Computed values

Na3Sr3Sb2Bi (P-62m) / HSE06 / CBM effective mass: 0.11 m₀
MoMnFeZn (F-43m), -3% biaxial strain in the (001) plane / MS2 (remark: doubtful) / cell volume per atom: 13.3 Å3/atom
BaIrF6 (R-3m), -3% uniaxial strain along [11-20] / PBEsol / cell volume per atom: 14.4 Å3/atom; vs experimental value: unstrained BaIrF6 (R-3): volume 14.38 Å³/atom (293 K, diffraction)
B4SbAs3 (P-43m) / B1WC / theoretical minimum direct band gap: 1.854 eV
C6H4BrNO2 (P1), at 2 GPa / r²SCAN+D3(BJ) / CBM effective mass: 3.20 m₀
Sr2Pt4AgSb3 (P-4m2), -4.5% uniaxial strain along [001] / SCAN / theoretical energy gap: 0.00 eV
CdPbTe2 (P4/mmm) / optB88-vdW / stiffness matrix element C13: 14.25 GPa / stiffness matrix element C33: 107.6 GPa / stiffness matrix element C44: 12.23 GPa / Voigt-Reuss-Hill Poisson ratio ν_VRH: 0.294 / vL (polycrystal): 3.142 km/s / vt (polycrystal): 1.696 km/s
SO3 (P21/c), +2% biaxial strain in the (001) plane / HSE06+D3(BJ) / theoretical energy gap: 7.42 eV
Cr4PdAlS8 (F-43m), spins up-up-down-down / WC / magnetization M: 0.00 μ_B/atom
PtRh3Al4 (Im-3m) / MACE-MPA-0 (machine-learned potential) / enthalpy of formation: -1.06 eV per atom
SrCo2SiGe (I4mm) / MACE-MPA-0 (machine-learned potential) (remark: without LO-TO splitting) / maximum zone-center phonon frequency (no LO-TO splitting): 330 1/cm
Li2O (Pnma), -1.5% biaxial strain in the (100) plane / MN15 / theoretical energy gap: 9.69 eV; vs experimental value: unstrained Li2O (Fm-3m): band gap 8.0 eV
Sc3As2S (P63/mmc) / r2SCAN / ρ: 4.406 g/cc / average nearest-neighbour interatomic distance: 2.683 Å / cell length a: 3.813 Å / c: 18.96 Å / mean bond length between the S site and its 6 nearest neighbours: 2.756 Å
Pd6CoAl2 (Fmmm) / r2SCAN / cell volume per atom: 14.2 Å3/atom
BeCdZn2TeSe3 (Pm) / SevenNet-0 (machine-learned potential) / cell volume per atom: 24.7 Å3/atom
Ni3PdPt4Pb4 (Cm) / PBEsol (remark: doubtful: it relaxed to a cell whose proportions differ from the given one's by over 8%) / N(E) within ~0.4 eV of EF: 0.739 states/eV per atom